With r2SCAN, we obtain for MgPt2Ni [Cmmm, orthorhombic] a calculated band gap E_g of 0.00 eV.

With GW (G0W0 from r2SCAN), we obtain for MgCd4Se2Te3 [R3m] (at 4 GPa) a calculated band gap E_g of 1.49 eV.

With PBE0, we obtain for K3Zn2F7 [I4/mmm] a calculated band gap E_g of 7.38 eV.

Calculations on Li2O [Fm-3m] (+0.8% uniaxial strain along [110]) with HSE06 yield a calculated band gap E_g of 6.59 eV. As measured, unstrained Li2O (Fm-3m) has a band gap of 8.0 eV.

With HSE06, we obtain for SrPb5S6 [C2/m, monoclinic] a calculated band gap E_g of 1.54 eV.

Calculations on MgYCuZn [F-43m, cubic] (lattice fixed to that of MgScCuZn) with LDA yield a calculated band gap E_g of 0.00 eV.

With HSE06, we obtain for Ge4C [R3m, rhombohedral] a calculated band gap E_g of 0.00 eV.

Calculations on cristobalite-type germanium(IV) oxide [P41212, tetragonal] (+2% biaxial strain parallel to (110)) with HSE06 yield a calculated band gap E_g of 5.46 eV. Experiment gives unstrained GeO2 (rutile, P42/mnm) a band gap of 4.68 eV.

Calculations on MgPd5 [Cmmm, orthorhombic] with vdW-DF-cx yield a calculated band gap E_g of 0.00 eV.

With rVV10, we obtain for ZrNi6P4 [P-6m2, hexagonal] a calculated band gap E_g of 0.00 eV.

With HISS, we obtain for In6P2AsSb3 [P3m1, trigonal] a calculated band gap E_g of 0.27 eV.

Calculations on Si2SeS2 [Cc, monoclinic] (lattice fixed to that of Ge2SeS2) with LDA+SOC yield a calculated band gap E_g of 1.87 eV.

Calculations on Sr2SiGeO6 [Fm-3m, cubic] with HSE06 yield a calculated band gap E_g of 3.14 eV.

Calculations on gallium orthoniobate [C2/m, monoclinic] with HSE06 yield a calculated band gap E_g of 5.13 eV.

With SCAN+rVV10, we obtain for ScCu4Zn [F-43m] a calculated band gap E_g of 0.00 eV.

Calculations on MgZnO2 [P-6m2, hexagonal] (ε_biax = +3% in the (10-10) plane, all other strains zero) with HSE06 yield a calculated band gap E_g of 2.63 eV. Measurements on MgZnO2 (alloy, P63mc) find a band gap of 4.5 eV (film).